First-principles data

At the r2SCAN level, AgNaSn2F6 in R3 shows a calculated band gap of 3.45 eV. According to HSE06, Al$_{2}$C$_{2}$La$_{3}$Ti$_{3}$ in Fmmm, #69 has a calculated band gap of 0.00 eV. At the evGW0@r2SCAN level, GeO$_{4}$Ti in I$\bar{4}$m2, #119 (periodic 1/1 multilayer) shows a calculated band gap of 4.81 eV. As measured, unstrained O7Sb2Sr2 (weberite, Imma) has a band gap of 4.0 eV. At the HSE06 level, O$_{7}$Sb$_{2}$Sr$_{2}$ weberite (ε$_{biax}$ = -0.8% in the (001) plane) shows a calculated band gap of 3.37 eV. At the LDA level, SiTe$_{2}$ in I$\bar{4}$2d, #122 (+0.8% uniaxial strain parallel to [001]) (remark: doubtful: it relaxed to a cell whose proportions differ from the given one's by over 8%) shows a calculated band gap of 0.46 eV. According to HSE06, CNVW$_{3}$ in Imm2, #44 (ε$_{biax}$ = +1.5% in the (010) plane) has a calculated band gap of 0.00 eV. According to TASK, ordered Hf$_{0.5}$Zr$_{0.5}$O$_{2}$ in I4$_{1}$/a, #88 has a calculated band gap of 5.54 eV. According to HISS, Co2CuAl in Fmmm (remark: doubtful: the cell isn't fully relaxed) has a calculated band gap of 0.00 eV. At the HSE06 level, Na2Li2TiO4 in C2/m (on the lattice of Na2Li2HfO4) shows a calculated band gap of 4.21 eV. At the r2SCAN level, Nb3Mo3CuAl in R3 shows a calculated band gap of 0.00 eV. At the r2SCAN level, Ir$_{5}$Pt$_{3}$ in P4/mmm, #123 (at a pressure of 2.5 GPa) shows a calculated band gap of 0.00 eV. At the r2SCAN level, Al$_{2}$InN$_{6}$Y$_{3}$ in C2/m, #12 (fixed Y$_{3}$Sc$_{2}$InN$_{6}$ cell) shows a calculated band gap of 1.58 eV. At the vdW-DF3-opt2 level, Cd2Sn3O8 in C2/m shows a calculated band gap of 1.09 eV. At the HISS level, N$_{2}$PSnTi$_{4}$ in P$\bar{6}$m2, #187 shows a calculated band gap of 0.00 eV. According to LDA, In4GaAsSb4 in Imm2 has a calculated band gap of 0.00 eV. Experimentally, unstrained O2Si (amorphous, fused silica) has a band gap of 9.0 eV (298 K). According to HSE06, orthorhombic tridymite (O$_{2}$Si) in C222$_{1}$, #20 (uniaxial [001] strain of -3%, laterally clamped) has a calculated band gap of 7.47 eV. At the HSE06 level, AgRbSe in P6$_{3}$/mmc, #194 (fixed RbAgS cell) shows a calculated band gap of 1.13 eV. At the evGW0@r2SCAN level, AsI$_{6}$Li$_{2}$Tl in R$\bar{3}$, #148 (-1% uniaxial strain parallel to [0001]) shows a calculated band gap of 3.17 eV. In the lab, ZrSe2 (P-3m1) at ambient pressure shows a band gap of 1.12 eV (single crystal, optical absorption). According to LDA, ZrSe2 in R-3m (at 1 GPa) has a calculated band gap of 0.00 eV. At the optB88-vdW level, MgP$_{4}$ in P2$_{1}$/c, #14 shows a calculated band gap of 0.62 eV. According to HISS, CdZn2Se3 in Imm2 (at 4 GPa) has a calculated band gap of 2.60 eV. According to HSE06, KNa2Au3SbAs in R3m has a calculated band gap of 0.60 eV. As measured, PdSn (Pnma) has a band gap of 0 eV (B31, a metal, no gap). According to TM, PdSn in Pnma (remark: doubtful: the cell isn't fully relaxed) has a calculated band gap of 0.00 eV. According to HSE06, ordered Sn$_{0.25}$Si$_{0.75}$ in R$\bar{3}$m, #166 (ε$_{biax}$ = +3% in the (0001) plane) has a calculated band gap of 0.55 eV. According to PBEsol, ordered Hg$_{0.25}$Cd$_{0.75}$S$_{0.5}$Te$_{0.5}$ in P3m1, #156 has a calculated band gap of 0.00 eV. According to WC, CuNa$_{2}$S$_{4}$Sb in I$\bar{4}$2m, #121 has a calculated band gap of 0.80 eV. At the HSE06 level, Cd4SnGeO8 in C2/m (+1% biaxial strain in the (010) plane) shows a calculated band gap of 1.83 eV. According to PBEsol0, AlB$_{2}$N$_{3}$ in Cm, #8 (+2% (001) biaxial strain, out-of-plane dimension fixed) has a calculated band gap of 4.64 eV. At the HSEsol level, RbGaSbH in P3m1 shows a calculated band gap of 1.28 eV. At the TM level, Bi$_{2}$O$_{2}$Se in I4/mmm, #139 (+0.5% uniaxial strain parallel to [001]) shows a calculated band gap of 0.59 eV. According to HISS, Sb$_{2}$SnTe$_{4}$ in R$\bar{3}$m, #166 (ε$_{biax}$ = -2.4% in the (0001) plane) has a calculated band gap of 0.40 eV. According to B3PW91, AcCs$_{2}$LaS$_{3}$Se in Pm, #6 has a calculated band gap of 3.73 eV.